Crystal; Symmetry; Theory; V/N [Å^3/atom]; observed
AlB2-type ZrB2; P6/mmm; DFT-PBEsol; 10.1; volume = 10.18 Å³/atom (diffraction)
cubic perovskite CaNiH₃; -; SCAN; 8.5; volume = 8.96 Å³/atom (diffraction)
ordered Hf₀.₅Ti₀.₅Si; R3̄m; DFT-PBEsol; 17.1; -
Mg5ZnO6; C2/m; PET-OMat-S+D3(BJ) (machine-learned potential); 9.4; -
smithsonite (ZnCO₃); -; PBE+U; 9.8; volume = 9.39 Å³/atom (diffraction)
Hf1 Si4 V1; Pm; DFT-PBE; 14.8; -
CuPt-ordered InGaSb2; R3m; DFT (LDA); 30.4; -
Fe2CoPd; P4/mmm; EAM (force field); 12.4; -
rutile GeO₂; -; PET-MAD-S 1.6 (machine-learned potential); 9.3; volume = 9.20 Å³/atom (diffraction)
S1 Sb4 Se2 Te3; Cm; PBE+D3; 29.8; -
C5 Ge1 Pb1 Si3; R3m; DFT-PBEsol; 12.0; -
Cl1 Hf4 I1 P2 Si4; I4mm; DFT-PBEsol; 17.7; -